Simulation summary

When InS (Pnnm) is measured, the formation enthalpy is -138.1 kJ/mol (298.15 K). indium monosulfide (InS) [P6₃/mmc] was studied in PBE+D3(BJ), where its formation enthalpy equals -0.59 eV/atom. YAl3O6 [R3] was studied in MACE-MPA-0 (machine-learned potential), where its c44 equals 88.57 GPa, its isotropic Poisson ratio (VRH) equals 0.276, its longitudinal wave velocity of the polycrystalline aggregate equals 8.384 km s⁻¹, its transverse sound velocity v_t of the polycrystalline aggregate equals 4.663 km s⁻¹ and its θ_D^el equals 720.1 K. Within PET-OMat-S (machine-learned potential), InGaN2 [P3m1] is found to have a formation enthalpy of -0.17 eV/atom. Within PBE+D3(BJ), InAlAsBi [Pmm2] is found to have a bulk elastic modulus of 49 GPa. Within DFT-HSE06, HgCaGeSe₃ [P6̄] is found to have a calculated minimum direct band gap of 1.863 eV. Measurements on LiMgPtSn (F-43m) find a = 6.368 Å (powder X-ray diffraction). LiMgPtSn [F-43m] was studied in DFT-PBEsol, where its theoretical density equals 8.680 g cm⁻³, its ⟨d_NN⟩ equals 2.778 angstrom, its lattice constant a equals 6.415 angstrom and its average of the 8 shortest interatomic distances from the Pt site equals 2.778 angstrom. Within RPBE, Mo₅Nb [Cmmm] (+2% biaxial strain in the (001) plane) is found to have an electronic density of states near the Fermi level (within about 0.2 eV) of 0.549 states/eV per atom. Within DFT-PBE, PbSi₃C₂Ge₂ [P3m1] (at 4 GPa) is found to have a V/N of 15.9 Å3/atom. Within DFT-PBE, Hg₃SSeTe [Imm2] (on the lattice of Pb3SSeTe) (remark: doubtful) is found to have an electronic density of states near the Fermi level (within about 0.2 eV) of 0.244 states/eV per atom. Within MACE-MPA-0+D3(BJ) (machine-learned potential), spinel CdY₂S₄ (at 0.5 GPa) is found to have a V/N of 24.9 Å3/atom. Within SevenNet-0 (machine-learned potential), Sc3AlO6 [R3] (remark: without LO-TO splitting) is found to have a maximum zone-center phonon frequency (no LO-TO splitting) of 643 cm⁻¹. NbMoSe2Te2 [P-6m2] was studied in PBE+D3(BJ), where its electronic density of states near the Fermi level (within about 0.2 eV) equals 0.814 states/eV per atom. AgSbBr4 [P2/m] (at 1 GPa) was studied in PBE0@PBE, where its calculated electronic band gap equals 2.74 eV. ordered CuS₀.₇₅Se₀.₂₅ [P3m1] was studied in PET-OMAD-S (machine-learned potential), where its lowest ω_opt(Γ) (< 0 if imaginary) equals 42.57 cm⁻¹. Experimentally, AlN (P63mc) has a shear modulus of 131 GPa (ceramic, average over several tests, plate impact tests), a Young's modulus of 310 GPa (ceramic, 99.8% pure), a C11 of 410.5 GPa (single crystal, ultrasonic pulse-echo), a C12 of 148.5 GPa (single crystal, ultrasonic pulse-echo), a C13 of 99 GPa and a C33 of 395 GPa (hexagonal, single crystal, 298 K). aluminum nitride (AlN) was studied in PET-OMAD-S (machine-learned potential), where its Voigt–Reuss–Hill shear modulus equals 117.0 GPa, its VRH-averaged elastic modulus E equals 292.1 GPa, its c11 equals 370.1 GPa, its c12 equals 130.8 GPa, its c13 equals 93.83 GPa and its c33 equals 362.1 GPa. Within DFT-HSE06, ordered K₀.₅Li₀.₅S [P6₃/mmc] is found to have a calculated electronic band gap of 1.96 eV. Within DFT-PBEsol, AlInPAs [Pmm2] (+1% uniaxial strain along [001], other dimensions held) is found to have a strain energy of 0.711 meV/atom and a longitudinal stress in uniaxial tension (+) or compression (−) of 0.974 GPa. Within rev-vdW-DF2, SbAlO3 [P4mm] (at 1 GPa) is found to have a directionally averaged hole effective mass (harmonic mean) of 0.441 m_e. Within MS2, Pb2HfTiO6 [Pmm2] (-1.6% biaxial strain in the (001) plane) (remark: doubtful) is found to have a directionally averaged hole effective mass (harmonic mean) of 0.527 m_e. Cs2MnF6 [Fm-3m] was studied in rVV10+U, where its calculated electronic band gap equals 3.53 eV. B82 InNi₂ (at 8 GPa) was studied in DFT-r2SCAN, where its electronic density of states near the Fermi level (within about 0.2 eV) equals 0.613 states/eV per atom. ordered Sn₀.₂₅Si₀.₂₅Ge₀.₅ [P3m1] (+1.5% biaxial strain in the (0001) plane) was studied in DFT-PBEsol, where its strain energy equals 4.947 meV/atom and its half-trace of the in-plane stress tensor (compression negative) equals 2.193 GPa. ZrTaNbVC4 [R3m] (+3% biaxial strain in the (0001) plane) was studied in DFT-PBEsol, where its strain component in the direction normal to (0001) equals -2.109 %. PbSb2O6-type SrSb2O6 [P-31m] (+1.5% biaxial strain in the (0001) plane) was studied in HSE06@PBE, where its calculated minimum direct band gap equals 4.359 eV. Experiment gives PbTiO3 (P4mm) a volume of 12.66 Å³/atom (90 K, diffraction). Within vdW-DF, tetragonal PTO [P4mm] is found to have a V/N of 14.5 Å3/atom. Within DFT-r2SCAN, ZrTiSe4 [P2/m] (+1% biaxial strain in the (100) plane, other dimensions held) (remark: doubtful) is found to have an electronic density of states near the Fermi level (within about 0.2 eV) of 0.109 states/eV per atom. Experiment gives unstrained Ta2O5 (rhombic) a density of 8.2 g/cm³. tantala (Ta₂O₅) [C2/m] (-1.6% uniaxial strain along [010]) was studied in DFT-PBEsol, where its lattice constant a equals 8.704 angstrom, its cell length b equals 6.618 angstrom, its c-axis length equals 5.983 angstrom, its theoretical density equals 5.762 g cm⁻³, its ⟨d_NN⟩ equals 1.879 angstrom and its smallest first-neighbour distance of oxygen equals 1.861 angstrom. Al₅InN₆ [P3m1] (+5.4% shear strain between [0001] and [11-20]) was studied in RPBE, where its electron band mass equals 0.40 m_e. Within Tersoff (force field), ordered Ge₀.₀₆₂₅Si₀.₉₃₇₅ [Amm2] (+1% biaxial strain in the (010) plane) is found to have a strain energy of 2.370 meV/atom and a half-trace of the in-plane stress tensor (compression negative) of 1.880 GPa. Experiment gives SnO2 (P42/mnm) a Young's modulus of 263 GPa (298 K). Experiment gives SnO2 (rutile, P42/mnm) a shear modulus of 101.8 GPa. Within DFT-r2SCAN, pyrite-type stannic oxide is found to have a Voigt–Reuss–Hill shear modulus of 115.7 GPa, a VRH-averaged elastic modulus E of 298.8 GPa, a c11 of 384.5 GPa, a c12 of 165.8 GPa and a c44 of 120.2 GPa. ordered Si₀.₆₂₅Ge₀.₃₇₅ [P4̄3m] was studied in PET-OMAD-S (machine-learned potential), where its formation enthalpy equals 0.01 eV/atom. AlBN₂ [R3m] was studied in DFT-PBE, where its theoretical density equals 3.276 g cm⁻³, its ⟨d_NN⟩ equals 1.650 angstrom, its lattice constant a equals 2.866 angstrom, its c-axis length equals 14.06 angstrom and its average of the 4 shortest interatomic distances from the Al site equals 1.832 angstrom.